Task: estimate the rev-vdW-DF2 result for Ge4SSeTe2 (space group Pm) (-2% biaxial strain in the (001) plane).
Answer: E(ε) − E(0) 6.278 meV atom⁻¹ and ⟨σ∥⟩ (tension positive) -1.980 GPa

Task: estimate the SevenNet-l3i5+D3(BJ) (machine-learned potential) result for Ba3B2As4 (space group P2_12_12_1, orthorhombic) ((010) plane strained biaxially by -1%).
Answer: E(ε) − E(0) 0.804 meV atom⁻¹ and ⟨σ∥⟩ (tension positive) -0.434 GPa

Task: estimate the PBE+D3(BJ) result for 14H-SiC (space group P3m1) (+1.6% biaxial strain in the (0001) plane).
Answer: harmonic mean of the directional hole effective masses 0.507 m0
Experimentally, unstrained SiC (alpha, wurtzite, P63mc) has a hole mass of 1 m_e (300 K).

Q: What does vdW-DF give for Sr3V2O8 (space group R-3m) (-1.2% uniaxial strain along [0001])?
A: The me* is 2.27 m0.

Task: estimate the DFT-r2SCAN result for ZrAs2 (space group Pnma, orthorhombic).
Answer: d_max from Zr to its first coordination shell 2.977 Å

Task: estimate the PBE+D3(BJ) result for PtHfS4 (space group P2/m, monoclinic) (-4.5% strain along [001], no Poisson relaxation) (remark: doubtful).
Answer: me* 0.41 m0

Task: estimate the DFT-PBEsol result for PbSnSr2O6 (space group I4/m, tetragonal).
Answer: me* 0.26 m0

Q: What does rev-vdW-DF2 give for W3NbSe8 (space group P-6m2, hexagonal)?
A: The crystal density is 8.446 g/cm^3, the mean distance to the closest neighbouring atom is 2.561 Å, the a-axis lattice constant is 3.338 Å, the unit-cell parameter c is 26.00 Å and the ⟨dNN⟩ (Se site, 3-fold coordination) is 2.561 Å.

Q: What does DFT-r2SCAN give for a freestanding sheet of HfSSe (remark: doubtful)?
A: The valence band maximum below the vacuum level is 6.15 eV.

Q: What does DFT-r2SCAN give for a freestanding sheet of ordered W0.5Mo0.5STe (strained +4.8% along both in-plane axes)?
A: The E_vac − E_CBM is 4.55 eV.

Task: estimate the GLLB-SC result for a freestanding sheet of ordered MoS0.5Se1.5 (strained +0.8% along both in-plane axes) (remark: doubtful).
Answer: harmonic mean of the directional hole effective masses 0.580 m0

Task: estimate the rSCAN result for β-CrPO4 (space group Cmcm, orthorhombic) ((001) plane strained biaxially by +1.5%) (remark: not the ground state).
Answer: computed band gap 1.62 eV

Q: What does PET-MAD-S 1.6 (machine-learned potential) give for Be4SnSSe4 (space group Imm2, orthorhombic)?
A: The softest optical mode frequency at q = 0 (negative if unstable) is -25.93 cm⁻¹.

Q: What does DFT-PBEsol give for Cs3LuCl3Br3 (space group R3m) (at 1 GPa)?
A: The atomic volume is 38.5 A^3/atom.

Q: What does DFT-PBEsol give for willemite-II Si3N4 ((001) plane strained biaxially by -1.5%)?
A: The softest optical mode frequency at q = 0 (negative if unstable) is 268.0 cm⁻¹ and the mean high-frequency relative permittivity is 4.732.
Experiment gives unstrained Si3N4 (phase not stated) an electronic permittivity of 4.

Q: What does r2SCAN+rVV10 give for Y2O3 (space group R-3m)?
A: The computed band gap is 2.10 eV.
Experimentally, Y2O3 (Ia-3) has a band gap of 5.6 eV (approximate value).

Task: estimate the DFT-PBEsol result for ordered BaZr0.5Ti0.5O3 (space group P4/mmm, tetragonal) (uniaxial strain ε = +3% along [001]) (remark: doubtful).
Answer: me* 0.64 m0

Q: What does DFT (LDA) give for ordered PtAs1.75Sb0.25 (space group R3, rhombohedral) (remark: doubtful: it includes the strain energy of another functional's geometry)?
A: The enthalpy of formation is -0.47 eV atom⁻¹.

Task: estimate the DFT-PBEsol result for ordered ZnGa0.5In1.5O4 (space group R-3m, rhombohedral) ((0001) plane strained biaxially by -1.2%).
Answer: computed Eg^dir 1.534 eV

Q: What does DFT-r2SCAN give for ordered Sn0.25Ge0.625Si0.125 (space group P3m1, trigonal) (shear strain of +3.6% between the [0001] and [11-20] directions)?
A: The mean distance to the closest neighbouring atom is 2.502 Å, the shortest Si–neighbor distance in the first coordination shell is 2.488 Å and the d_max from Si to its first coordination shell is 2.612 Å.

Q: What does DFT-PBEsol give for chalcopyrite AgGaSe2 (space group I-42d) (+3% biaxial strain in the (001) plane)?
A: The computed Eg^dir is 0.167 eV.
In the lab, unstrained AgGaSe2 (I-42d) shows a band gap of 1.83 eV.

Q: What does optB88-vdW give for NiCoSi2 (space group Pmn2_1, orthorhombic)?
A: The enthalpy of formation is -0.46 eV atom⁻¹.

Task: estimate the DFT-PBE result for GeSi2O6 (space group C222, orthorhombic) (uniaxial strain ε = -2% along [001]).
Answer: atomic volume 15.1 A^3/atom

Q: What does PET-OMAD-S (machine-learned potential) give for In2AsSb (space group P-4m2) (+1% biaxial strain in the (001) plane)?
A: The E(ε) − E(0) is 1.138 meV atom⁻¹ and the ⟨σ∥⟩ (tension positive) is 0.583 GPa.